Computed values

r2SCAN shifted to the HSE06 gap run on orthorhombic diiridium trisulfide (Ir2S3) [Pbcn] finished: long-wavelength refractive index = 3.77, high-frequency dielectric constant = 14.2, real part of the complex refractive index at 589 nm = 4.70, birefringence Δn at long wavelengths = 0.177, birefringence Δn at 589 nm = 0.621, direct absorption onset at α = 1 μm⁻¹ = 2.07 eV
DFT (r2SCAN) run on monoclinic Cu3SnSe2S2 [C2] finished: bulk modulus B = 74 GPa
r2SCAN+U run on tetragonal BaFeF6 [I4/mmm] finished: net magnetization = 0.5 Bohr magnetons per atom
r2SCAN with spin–orbit coupling run on Ca5GeBr12 [C2/m] finished: spin splitting of the valence band = 0.00 meV, valence-band spin-splitting constant = 0.00 eV Å, conduction-band spin splitting Δ_c = 0.00 meV, conduction-band spin-splitting coefficient α = 0.00 eV Å
r2SCAN+rVV10 shifted to the HSE06 gap run on trigonal KLiTcBr6 [P-31c] finished: long-wavelength refractive index = 1.99, high-frequency dielectric constant = 3.96, real part of the complex refractive index at 589 nm = 2.12, birefringence Δn at long wavelengths = 0.032, birefringence Δn at 589 nm = 0.054, Abbe number = 8.2
r2SCAN shifted to the HSE06 gap with spin–orbit coupling run on trigonal CsSrBiBr6 [P312] finished: long-wavelength refractive index = 1.88, high-frequency dielectric constant = 3.52, real part of the complex refractive index at 589 nm = 1.98, birefringence Δn at long wavelengths = 0.002, birefringence Δn at 589 nm = 0.004, Abbe number = 10
r2SCAN+rVV10 run on tetragonal AgGa2Te4 [P-42m] finished: average partial charge on silver by Bader partitioning = 0.11 e, average partial charge on gallium by Bader partitioning = 0.68 e, average partial charge on tellurium by Bader partitioning = -0.37 e
DFT (r2SCAN) run on hexagonal NdHg2 [P6/mmm] finished: ε_2 at 0.5 eV excluding the intraband (Drude) term = 23, ε_2 at 0.75 eV excluding the intraband (Drude) term = 27, ε_2 at 1 eV excluding the intraband (Drude) term = 30, ε_2 at 1.25 eV excluding the intraband (Drude) term = 24, ε_2 at 1.5 eV excluding the intraband (Drude) term = 17, ε_2 at 2 eV excluding the intraband (Drude) term = 19
r2SCAN+rVV10 run on monoclinic C12H28B10Si2 [C2/m] finished: V/N = 10 Å3/atom
DFT (r2SCAN) run on LaPt2Zn2 [I4/mmm] (remark: metallic, and in good metals electrons carry most of the heat) finished: electronic thermal conductivity from the Wiedemann–Franz law at 300 K = 37 W m-1 K-1, K/G = 5.42, longitudinal wave speed c_L = 3.59 km s⁻¹, v_t = 1.38 km s⁻¹, Debye sound velocity v_D = 1.56 km s⁻¹, Debye characteristic temperature = 173 K, minimal lattice thermal conductivity (k_min) = 0.49 W m-1 K-1
hybrid DFT (HSE06) run on orthorhombic RbLaHgS3 [Cmcm] finished: theoretical bandgap = 2.8 eV
DFT (r2SCAN) run on orthorhombic La2PtSi3 [Fmmm] finished: real part of the dielectric function at 633 nm = 4.4, ε_2 at 633 nm = 20
DFT (r2SCAN) run on hexagonal BaAg2Al3 [P6/mmm] finished: ⟨V_Bader⟩(Ba) = 25.4 Å³, ⟨V_Bader⟩(Ag) = 24.1 Å³, ⟨V_Bader⟩(Al) = 18.5 Å³
r2SCAN+U run on rhombohedral NiCr3O6 [R3] finished: electron effective mass = 5.80 m₀
hybrid DFT (HSE06) run on monoclinic CrFeGe2 [P21] finished: theoretical bandgap = 0.0 eV
DFT (r2SCAN) run on triclinic potassium tetrasilicate (K2Si4O9) [P-1] finished: electron density-of-states effective mass = 0.54 m₀, 300 K effective density of conduction-band states N_C = 9.9e+18 cm^-3, energy separation between the two lowest conduction bands = 1.05 eV, hole effective mass = 18 m₀, m_h* (DOS) = 16 m₀, N_V (300 K) = 1.6e+21 cm^-3
DFT (r2SCAN) run on TiVCAs [P-3m1] finished: real part of the dielectric function at 633 nm = -0.03, ε_2 at 633 nm = 19
r2SCAN+rVV10 run on monoclinic Y6Bi3Sb2Te [C2/m] finished: ε_2 at 3 eV excluding the intraband (Drude) term = 12, ε_2 at 5 eV excluding the intraband (Drude) term = 9.7
hybrid DFT (HSE06) run on Sr2FeO4 [I4/mmm] finished: highest Fe on-site moment magnitude within atom-centered spheres = 3.52 μ_B [measured: ordered moment 3.5 μB (for Fe, the largest in a cycloid that falls to 1.9 μB, at 1.8 K, by neutron diffraction, on a powder)]
DFT (r2SCAN) run on Pt2ZrGe [Cmcm] finished: average partial charge on platinum by Bader partitioning = -1.02 e, average partial charge on zirconium by Bader partitioning = 1.85 e, average partial charge on germanium by Bader partitioning = 0.19 e
r2SCAN+rVV10 run on orthorhombic Pb6LaO7Br [Cmcm] finished: Pb–O nearest-neighbor distance = 2.17 Å, La–O nearest-neighbor distance = 2.53 Å, Pb–Br nearest-neighbor distance = 3.31 Å
DFT (r2SCAN) run on tetragonal Mg5Au4Sn [P4/mmm] finished: ΔH_f = -0.5 eV per atom
DFT (r2SCAN) run on Y4Ru2Zn [R-3m] finished: ΔH_f = -0.3 eV per atom
DFT (r2SCAN) run on orthorhombic Zr2Ti [Cmcm] finished: N_4d(E_F) of Zr in states/(eV·Zr atom) = 0.72, N_3d(E_F) of Ti in states/(eV·Ti atom) = 1.00
DFT (r2SCAN) run on orthorhombic Y3MgIn2 [Cmmm] finished: EFG tensor eigenvalue V_zz for Mg = -0.76 ×10²¹ V/m², Mg-site field-gradient asymmetry parameter = 0.07, abs(C_Q) for Mg = 3.64 MHz, highest Mg NQR frequency = 1.09 MHz, EFG tensor eigenvalue V_zz for In = 2.76 ×10²¹ V/m², In-site field-gradient asymmetry parameter = 0.27
r2SCAN+rVV10 run on tetragonal BaSrS2 [P4/nmm] finished: ⟨V_Bader⟩(Ba) = 26.7 Å³, ⟨V_Bader⟩(Sr) = 19.8 Å³, ⟨V_Bader⟩(S) = 36.9 Å³
DFT (r2SCAN) run on monoclinic LaYCo [P21/m] finished: bare Drude plasma energy = 2.81 eV, lowest unscreened intraband plasma energy over electric-field directions = 2.15 eV, lowest plasmon energy ħω_pl = 10.72 eV, localised surface plasmon Q factor (−ε_1/ε_2) for 633 nm light = 0.01, opaque-surface solar absorptance α_sol = 44 %, visible light transmission (VLT) through a 10 nm film = 25 %
r2SCAN+U run on triclinic Zn2Mn9O13 [P-1] finished: shear modulus of elasticity = 40.1 GPa, Young's modulus (Y) = 108 GPa, Poisson ratio (ν) = 0.35, D_calc = 4.98 g/cm³, bulk modulus (K) = 95.3 GPa, elastic anisotropy (universal index) = 2.6
r2SCAN+rVV10 run on monoclinic C4H10CuN2O4 [C2/m] finished: electron effective mass along a direction 3° from [100] = 14 m₀, b-axis electron effective mass = 42 m₀
DFT (r2SCAN) run on orthorhombic PdPt5 [Cmmm] finished: average partial charge on palladium by Bader partitioning = 0.15 e, average partial charge on platinum by Bader partitioning = -0.03 e
DFT (r2SCAN) run on hexagonal AgCoS2 [P63/mmc] finished: EFG tensor eigenvalue V_zz for S = 3.15 ×10²¹ V/m², S-site field-gradient asymmetry parameter = 0.00, abs(C_Q) for S = 5.29 MHz, highest S NQR frequency = 2.65 MHz
DFT (r2SCAN) run on ScRhO3 [P21/c] finished: ⟨V_Bader⟩(Sc) = 8.4 Å³, ⟨V_Bader⟩(Rh) = 11.9 Å³, ⟨V_Bader⟩(O) = 10.7 Å³